Simulation summary

[PET-MAD-S 1.6 (machine-learned potential)] Pb₂CdTe₃ (space group Immm, No. 71): V/N = 32.7 Å³ per atom
[MS0] YPdAs (space group Pnma, No. 62): ΔEf = -1.30 eV/atom
[HSE] MnFe4 (space group R-3m), (0001) surface, 12.1 Å film (remark: doubtful: it includes the strain energy of another functional's geometry): surface energy σ = 2.37 J/m2
[HSE] hcp Ru, substitutional Mn (MnRu), 1 out of 36: DOS near EF (about ±0.4 eV) = 0.606 states/eV per atom
[GGA-PBEsol] CaSnO3 (space group Cmcm): modulus of rigidity (Hill average) = 71.58 GPa, isotropic Young's modulus in the Voigt–Reuss–Hill (VRH) scheme = 183.6 GPa, Hill-averaged Poisson ratio = 0.283, longitudinal sound speed in the polycrystalline material = 6.463 km/s, S-wave velocity of the polycrystalline material = 3.557 km/s, θD from elastic constants = 513.6 K [experiment: CaSnO3 (Pnma): shear modulus 88 GPa (powder, ultrasonic interferometry); CaSnO3 (orthorhombic, Pnma): longitudinal speed of sound 6.97 km/s (polycrystal), transverse speed of sound 4.02 km/s (polycrystal)]
[GGA-PBEsol] ordered Cd₀.₄Hg₀.₆S₀.₄Se₀.₆ (space group Cm, No. 8): ΔE_mix vs. Cm Cd₅S₂Se₃ and Cm Hg₅S₂Se₃ = 3.869 meV/atom
[HSE] Sr₂Pd₄As₃ (space group I-4m2, No. 119), (100) surface, d_slab = 6.4 Å: work function = 3.89 eV
[r²SCAN] ordered Hf₀.₅Ti₀.₅GeO₄ (space group Cm, No. 8), neutral Ge interstitial (Geᵢ), 36-atom host supercell: total magnetic moment per cell = 2 Bohr magnetons, maximum local spin moment = 0.641 Bohr magnetons
[BEEF-vdW] ordered Cd₀.₇₅Hg₀.₂₅S₀.₅Te₀.₅ (space group P3m1, No. 156), (11-20) surface, d_slab = 8.7 Å: EA = 4.35 eV
[r²SCAN] Pd2InSb (space group P-6m2), Bi substituting for Sb, 1 in 8: DOS near EF (about ±0.4 eV) = 0.464 states/eV per atom
[HSE] ordered RbBe₄As₂.₅P₀.₅ (space group P2/m, No. 10) (remark: doubtful: it includes the strain energy of another functional's geometry): ΔE_mix vs. R-3m RbBe₄P₃ and R-3m RbBe₄As₃ = 5.217 meV/atom
[HISS] Cd₃SSe₂ (space group Cc, No. 9), (010) surface, d_slab = 6.4 Å: theoretical minimum direct band gap = 2.757 eV